{"formula": "wurtz-stannite copper zinc silicon sulfide", "case": "+2.25% [001] uniaxial strain, lateral dimensions fixed", "xc": "PBEsol", "calculated band gap Eg [eV]": 1.23, "expt.": "unstrained Cu2ZnSiS4 (orthorhombic, wurtzite-derived, Pmn21): band gap 3.25 eV"}
{"formula": "SrSi2-type barium disilicide", "case": "+2% biaxial strain parallel to (111)", "xc": "HSE06", "calculated band gap Eg [eV]": 0.38, "expt.": "unstrained BaSi2 (orthorhombic BaSi2 type, Pnma): band gap 1.3 eV (300 K, indirect)"}
{"formula": "OSc6Y2", "sg": "Fm-3m", "xc": "r2SCAN", "calculated band gap Eg [eV]": 0.00}
{"formula": "GaHgKSe4Zn", "sg": "I-4", "xc": "r2SCAN", "calculated band gap Eg [eV]": 0.65}
{"formula": "lanthanum zirconate (La2Zr2O7)", "sg": "C2/m", "xc": "HSE06", "calculated band gap Eg [eV]": 5.66}
{"formula": "chalcopyrite cadmium silicon arsenide", "xc": "PBEsol+D3", "calculated band gap Eg [eV]": 0.76, "expt.": "band gap 1.55 eV (chalcopyrite, 298 K, direct)"}
{"formula": "BiO12Y6", "sg": "R-3", "case": "-1.6% [0001] uniaxial strain", "xc": "r2SCAN+SOC", "calculated band gap Eg [eV]": 0.00}
{"formula": "C2NbV2", "sg": "R-3m", "xc": "PBEsol+DMFT", "calculated band gap Eg [eV]": 0.00}
{"formula": "yttrium disilicide (YSi2)", "sg": "P6/mmm", "case": "+2.4% [1-100] uniaxial strain", "xc": "HSE06", "calculated band gap Eg [eV]": 0.00, "expt.": "unstrained YSi2 (phase not stated): band gap 0 eV (metallic, no gap)"}
{"formula": "NaRbSeTe", "sg": "P3m1", "xc": "r2SCAN", "calculated band gap Eg [eV]": 0.44}
{"formula": "rhombohedral aluminum carbide", "sg": "R-3m", "case": "-1.5% [1-100] uniaxial strain", "xc": "DSH", "calculated band gap Eg [eV]": 2.16, "expt.": "unstrained Al4C3 (R-3m): band gap 3.0 eV (approximate value)"}
{"formula": "Pd4RuTi3", "sg": "P4/mmm", "xc": "r2SCAN+D3(BJ)-ATM", "calculated band gap Eg [eV]": 0.00}
{"formula": "C5Mo2Si3", "sg": "R3m", "case": "-1% biaxial strain parallel to (0001)", "xc": "HSE06", "calculated band gap Eg [eV]": 0.00}
{"formula": "Se4Si3", "sg": "Pbam", "case": "-0.8% [010] uniaxial strain", "xc": "PBEsol", "calculated band gap Eg [eV]": 0.00}
{"formula": "La3Rh4Y", "sg": "Cm", "xc": "r2SCAN", "calculated band gap Eg [eV]": 0.00}
{"formula": "PdAgN2", "sg": "P63/mmc", "xc": "HSE06", "calculated band gap Eg [eV]": 0.00}
{"formula": "GeN4O2Si3", "sg": "P1", "xc": "DD-r2SCANH", "calculated band gap Eg [eV]": 7.19}
{"formula": "BiLi2Te4Y", "sg": "P2/m", "xc": "optB88-vdW", "calculated band gap Eg [eV]": 1.33}
{"formula": "Lu2Zr2Ag", "sg": "I4/mmm", "xc": "BEEF-vdW", "calculated band gap Eg [eV]": 0.00}
{"formula": "CdS3Zn2", "sg": "Imm2", "xc": "M06-2X", "calculated band gap Eg [eV]": 5.42}
{"formula": "SnCl2", "sg": "C2/m", "xc": "LDA (VWN)", "calculated band gap Eg [eV]": 1.87, "expt.": "SnCl2 (Pnma): band gap 3.9 eV (300 K, diffuse reflectance)"}
{"formula": "blue gold (AuIn2)", "case": "+1.5% [110] uniaxial strain, lateral dimensions fixed", "xc": "HSE06", "calculated band gap Eg [eV]": 0.00, "expt.": "unstrained AuIn2 (Fm-3m): band gap 0 eV (a metal, no gap)"}
{"formula": "La2CoNiSe6", "sg": "R-3", "xc": "HISS+SOC", "calculated band gap Eg [eV]": 0.00}
{"formula": "AuBaLaTe3", "sg": "Cmcm", "xc": "HSE06", "calculated band gap Eg [eV]": 1.43}